Within r2SCAN+D4, ordered In0.5Al0.5N (space group R3m) (lattice fixed to that of GaAlN2) is found to have an electron effective mass of 0.23 m_e.

Within GGA-PBEsol, HfTa3B8 (space group P6/mmm) is found to have an elastic constant C33 of 459.9 GPa, an elastic constant C44 of 246.6 GPa, a highest zone-centre vibration of the computed cell of 815.0 cm⁻¹, a Poisson's ratio (Hill average) of 0.209, a longitudinal speed of sound in a polycrystal of 7.028 km/s and a transverse speed of sound in a polycrystal of 4.263 km/s.

Within GGA-PBEsol, TiSiC2 (space group R3m) is found to have a lowest optical phonon at the zone centre (negative if imaginary) of 163.6 cm⁻¹, a mean lattice thermal conductivity at 300 K of 104.7 W/(m K), a lattice thermal conductivity across the c axis at 300 K of 128.3 W/(m K), a lattice thermal conductivity along the c axis at 300 K of 57.57 W/(m K) and a mean lattice thermal conductivity at 300 K with a single isotope of each element of 116.0 W/(m K).

rocksalt potassium chloride (at p = 2 GPa) was studied in GGA-PBEsol, where its electron effective mass equals 0.42 m_e. Measurements on KCl (Fm-3m) at ambient pressure find an electron mass of 0.922 m_e (polaron mass, cyclotron resonance).

Within PET-OMAD-S (machine-learned potential), LiIrAl2 (space group Fm-3m) is found to have a shear modulus (Hill average) of 54.99 GPa, a Young's modulus (Hill average) of 144.7 GPa, an elastic constant C11 of 158.8 GPa, an elastic constant C12 of 116.5 GPa, an elastic constant C44 of 102.1 GPa and a Poisson's ratio (Hill average) of 0.315.

Within GGA-PBE, tetragonal platinum monosulfide is found to have a volume of 19.0 Å³/atom. Experimentally, it has a volume of 18.36 Å³/atom (diffraction).

Ti2InC (space group P63/mmc) (+2% biaxial strain in the (0001) plane) was studied in r²SCAN, where its density of states within about 0.2 eV of the Fermi level equals 0.298 states/eV per atom, its energy relative to the unstrained cell equals 12.59 meV/atom and its mean in-plane stress, positive in tension equals 6.478 GPa.

AlBN2 (space group P-4m2) (under biaxial strain of -1% in the (110) plane) was studied in GGA-PBEsol, where its electron effective mass equals 0.43 m_e.

α-GeTe (space group R3m) (+2% biaxial strain in the (0001) plane) was studied in r²SCAN, where its energy relative to the unstrained cell equals 6.108 meV/atom and its mean in-plane stress, positive in tension equals 1.792 GPa.

AlB2-type TaB2 (space group P6/mmm) (-1.2% uniaxial strain along [11-20]) was studied in r²SCAN, where its volume equals 9.1 Å³/atom. As measured, unstrained TaB2 (P6/mmm) has a volume of 8.81 Å³/atom (diffraction).

anti-NiAs-type niobium mononitride was studied in GGA-PBE, where its volume equals 10.9 Å³/atom. As measured, it has a volume of 10.55 Å³/atom (diffraction).

half-Heusler TiPtGe (space group F-43m) was studied in HSE, where its calculated band gap equals 1.69 eV.